First-principles data

1. rhombohedral ordered Hg0.2Zn0.8Se0.4S0.2Te0.4 (R3m): Stillinger-Weber (force field) atomic volume 25.2 Å³ per atom
2. wolframite InTaO4 (P2/c): MACE-MPA-0+D3(BJ) (machine-learned potential) atomic volume 12.3 Å³ per atom; vs expt.: volume 11.98 Å³/atom (diffraction)
3. orthorhombic ScCoSi (Pnma): LDA atomic volume 13.8 Å³ per atom
4. rhombohedral ordered In0.5Ga0.5Te (R-3m): PET-MAD-S 1.6 (machine-learned potential) atomic volume 27.7 Å³ per atom
5. ScHf3N (Cmcm): PBE atomic volume 18.6 Å³ per atom
6. half-Heusler ScPdSb (F-43m): PBEsol atomic volume 20.8 Å³ per atom
7. hexagonal PbBr2 (lead bromide) (P63mc): r2SCAN+rVV10 atomic volume 35.1 Å³ per atom; vs expt.: PbBr2 (Pnma): volume 30.32 Å³/atom (diffraction)
8. Hf2ZrNb2S10 (Cm): r2SCAN+D3(BJ) atomic volume 21.1 Å³ per atom
9. cubic Sc4Pd3PtSb4 (P-43m): r2SCAN atomic volume 21.3 Å³ per atom
10. orthorhombic YCo3Ni2 (Cmmm): MACE-MPA-0 (machine-learned potential) atomic volume 13.8 Å³ per atom
11. ZrPbSiO6 (P2): PBEsol atomic volume 21.0 Å³ per atom
12. HgZnTe2 (P-4m2): SevenNet-l3i5 (machine-learned potential) atomic volume 33.0 Å³ per atom
13. In3P2As (Cm): GFN1-xTB (tight binding) atomic volume 27.0 Å³ per atom
14. monoclinic LaAgW2O8 (silver lanthanum tungstate) (C2/m): PBEsol atomic volume 13.6 Å³ per atom
15. CuPt-ordered InGaP2 (R3m): PET-MAD-S 1.6 (machine-learned potential) atomic volume 23.0 Å³ per atom
16. Ga2AlInS6 (R3): PBEsol+D3(BJ) atomic volume 18.5 Å³ per atom
17. tetragonal Ba2ZrSi2O8 (P4bm): SevenNet-0 (machine-learned potential) atomic volume 16.0 Å³ per atom
18. Pt3Hg (Pm-3m): PET-MAD-S 1.6 (machine-learned potential) atomic volume 16.5 Å³ per atom
19. Mg2TiGeO6 (R3): SevenNet-l3i5 (machine-learned potential) atomic volume 10.3 Å³ per atom
20. orthorhombic LaTe3 (lanthanum tritelluride) (Cmcm): vdW-DF-C09 atomic volume 31.6 Å³ per atom
21. orthorhombic zinc monoantimonide (Pbca): PBEsol atomic volume 23.8 Å³ per atom; vs expt.: volume 24.41 Å³/atom (diffraction)
22. tetragonal ordered Na0.5Li0.5H (P4/mmm): PET-OMAD-S (machine-learned potential) atomic volume 11.1 Å³ per atom
23. Li2AgSn (Fm-3m): PET-OMat-S (machine-learned potential) atomic volume 17.4 Å³ per atom; vs expt.: volume 17.68 Å³/atom (diffraction)
24. chalcopyrite cadmium germanium arsenide (I-42d): MACE-MPA-0 (machine-learned potential) atomic volume 26.3 Å³ per atom